Computed values

At the r²SCAN+D4, with HSE06's ε∞ level, orthorhombic terbium manganite [Pnma] shows a static ε_r of 17.1. As measured, TbMnO3 (Pnma) has a static permittivity of 16.27 (single crystal, along a, 300 K, infrared reflectivity).
According to HSE06+D3, orthoferrite ytterbium ferrite [Pnma] has a static ε_r of 26.0.
At the HSEsol level, double perovskite strontium yttrium tantalate shows a static ε_r of 24.9. Experimentally, Sr(Y0.5Ta0.5)O3 (alloy, perovskite) has a static permittivity of 28 (ceramic, microwave frequency).
At the HSE level, orthorhombic bismuth niobate [Pnna] shows a static ε_r of 49.2. In experiments on it, the static permittivity is 41 (ceramic, sintered at 920 C with ZnO-B2O3 aid, microwave frequency).
According to HSE, t-zirconia has a static ε_r of 53.2. In the lab, it shows a static permittivity of 26 (tetragonal, ceramic, 298 K, at 100 kHz).
At the HSE06+D3 level, CdCl2-type ferrous chloride (remark: D3 may have made this false) shows a static ε_r of 6.2.
According to GGA-PBE, chalcopyrite CdSiAs2 [I-42d] has a static ε_r of 17.0.
At the PBE+D3 level, orthorhombic sodium ditungstate [Cmce] (remark: D3 may have made this false) shows a static ε_r of 9.2. When it is measured, the static permittivity is 8.1 (ceramic, microwave frequency).